Calculated properties

Task: estimate the hybrid DFT (HSE06) result for the (110) surface of tetragonal scandium indium nitride (ScInN2) [No. 123] (film 9.1 angstroms in thickness).
Answer: calculated band gap 0.96 eV

Task: estimate the DFT (r2SCAN) result for a (110)-oriented half-Heusler ZrCoBi surface (film 11.0 angstroms in thickness).
Answer: mean distance to the nearest neighbour 2.573 Å, distance between the film's outermost nuclei 9.246 Å and shortest distance between two atoms 2.401 Å

Task: estimate the DFT (r2SCAN) result for a neutral Sn vacancy (site 2 of 6) in AuCuSn2 [P3m1] (36-atom cell).
Answer: density of states within about 0.4 eV of the Fermi level 0.345 states/eV per atom

Task: estimate the PBE+D3(BJ) result for an isolated sheet of orthorhombic VAsO5 [No. 31] (1L).
Answer: mean distance to the nearest neighbour 1.713 Å, height between the outermost atoms 5.790 Å, lattice constant a 3.710 Å and lattice constant b 10.06 Å

Task: estimate the r2SCAN+rVV10 result for FeCo5 [P-6m2].
Answer: density of states within about 0.4 eV of the Fermi level 0.832 states/eV per atom, spin polarisation near the Fermi level -69.94 % and largest spin moment on one atom 2.757 μB

Q: What does HSE06@PBE give for the (010) surface of monoclinic indium gallium phosphide (In3GaP4) [No. 8] (film 6.1 angstroms in thickness)?
A: The electron affinity is 4.07 eV.

Experimentally, bulk CdZnSe2 (alloy, F-43m) has a band gap of 2.1 eV (experimental value quoted from Adachi's 2009 compilation).
Task: estimate the PBE+D3(BJ) result for the (11-20) surface of trigonal cadmium zinc selenide (CdZnSe2) [No. 156] (film 4.2 angstroms in thickness).
Answer: calculated band gap 2.42 eV

Q: What does PET-OMat-S (machine-learned potential) give for substitutional phosphorus on the tellurium site (P_Te) (site 2 of 3) in triclinic Pb6SeTe5 [No. 2] (1 of 10 replaced)?
A: The substitution energy is 1.32 eV.

Q: What does rSCAN give for a (11-20)-oriented rhombohedral intermetallic PdAu surface [No. 166] (film 8.4 angstroms in thickness) (remark: doubtful: it includes the strain energy of another functional's geometry)?
A: The surface energy is 1.44 J/m².

Task: estimate the DFT (LDA) result for a neutral vacancy on the germanium sublattice (V_Ge) (site 6 of 7) in monoclinic Ge7Si3 [No. 8] (Si-rich limit, 30-atom supercell) (remark: doubtful: it includes the strain energy of another functional's geometry).
Answer: formation energy 2.42 eV

Q: What does DFT (PBE) give for substitutional phosphorus on the carbon site (P_C) (5-fold site) in rhombohedral Al4C3 [No. 166] (1 of 12 replaced) (remark: doubtful)?
A: The net spin moment of the cell is 0.104 μB and the largest spin moment on one atom is 0.003 μB.

Q: What does DFT (PBE) give for D022 VAl3 (remark: doubtful)?
A: The density of states within about 0.2 eV of the Fermi level is 0.206 states/eV per atom.